First-principles data

compound, space group, system, lab value, theory, remark, highest Γ-point phonon frequency [cm⁻¹]
W2Co, "I4/mcm, #140", -, -, EAM (force field), without LO-TO splitting, 347
Ti2InC, "P6_3/mmc, #194", -1.5% uniaxial strain along [0001], -, r2SCAN meta-GGA, without LO-TO splitting, 633
Ni6In2C, "Fm-3m, #225", -, -, PET-OMat-S (machine-learned potential), without LO-TO splitting, 596
Ti4PtAg, "Cmmm, #65", -, -, SevenNet-0 (machine-learned potential), without LO-TO splitting, 248
TiTa2Cr, "P4/mmm, #123", -, -, DFT-LDA, without LO-TO splitting, 256
pyrite FeS2, -, at 5 GPa, "FeS2 (pyrite, cubic, Pa-3) at ambient pressure: highest zone-centre phonon = 430 cm⁻¹ (single crystal, 300 K, micro-Raman)", r2SCAN meta-GGA, without LO-TO splitting, 465
Pb3Si4, "R-3m, #166", -, -, PET-MAD-S 1.6 (machine-learned potential), without LO-TO splitting, 456
Ag4Zn2InGa, "Cmmm, #65", -, -, PET-MAD-S 1.6 (machine-learned potential), without LO-TO splitting, 168
PtSeTe, "P-3m1, #164", -2.25% uniaxial strain along [1-100], -, optB88-vdW, without LO-TO splitting, 202
LiO2Cl, "Cmcm, #63", at 2 GPa, -, DFT-LDA, without LO-TO splitting, 824
Ni5Al, "Cmmm, #65", -3% uniaxial strain along [001], -, r2SCAN meta-GGA, without LO-TO splitting, 353
NaLaSn2O6, "R3, #146", on the lattice of NaLaTi2O6, -, GGA-PBEsol, without LO-TO splitting, 865
Ti6Al3CN2, "C2/m, #12", -, -, HSE06 hybrid DFT, without LO-TO splitting, 705
LaPdAuAg, "R3m, #160", -, -, SevenNet-l3i5 (machine-learned potential), without LO-TO splitting, 146
InAl3As2Sb2, "R3m, #160", on the lattice of InAl3P2Sb2, -, PET-OMAD-S (machine-learned potential), without LO-TO splitting, 370
In5AlSb6, "P3m1, #156", -, -, GGA-PBEsol, without LO-TO splitting, 298
Mo3Cu, "P2/m, #10", -, -, EAM (force field), without LO-TO splitting, 271
V3Pd2, I4/mmm, on the lattice of V3Au2, -, HSE06 hybrid DFT, without LO-TO splitting, 314
MgPtCuGa, "F-43m, #216", -, -, HSE06 hybrid DFT, without LO-TO splitting, 290
Zr2Nb2VN5, "P3m1, #156", -, -, GGA-PBEsol, without LO-TO splitting, 622
stannite Cu2HgSnSe4, I-42m, -, -, GAM, without LO-TO splitting, 202
Ga2Al2NSb3, "Cm, #8", -, -, PET-OMat-S (machine-learned potential), without LO-TO splitting, 497
BaLa2O4, "Cmcm, #63", -, -, GGA-PBEsol, without LO-TO splitting, 509
Zr2SSeTe2, P3m1, at 1.5 GPa, -, r2SCAN+D3(BJ), without LO-TO splitting, 296
ZrPt2SSe5, "P3m1, #156", -, -, optB88-vdW, without LO-TO splitting, 303
Al4BP5, R3m, -, -, GGA-PBEsol, without LO-TO splitting, 704
Ru2Co2Ni, "P2/m, #10", "-3% biaxial strain in the (001) plane, other dimensions held", -, CHGNet 0.3.0 (machine-learned potential), without LO-TO splitting, 262
BaSb2O6, "Pbam, #55", -, -, r2SCAN meta-GGA, without LO-TO splitting, 766
zinc-blende AlP, "F-43m, #216", -, zone-centre TO phonon = 54.6 meV (300 K), r2SCAN meta-GGA, without LO-TO splitting, 439
LaNi2Ge2, "I4/mmm, #139", -, -, PET-OMAD-S (machine-learned potential), without LO-TO splitting, 236
tungstenite (WS2), "P6_3/mmc, #194", +4.5% shear strain between [0001] and [1-100], "unstrained WS2 (P63/mmc): highest zone-centre phonon = 438.3 cm⁻¹ (powder, 300 K, infrared reflectance)", rVV10, without LO-TO splitting, 419
HgZn5S4Se2, "P3m1, #156", -, -, Stillinger-Weber (force field), without LO-TO splitting, 456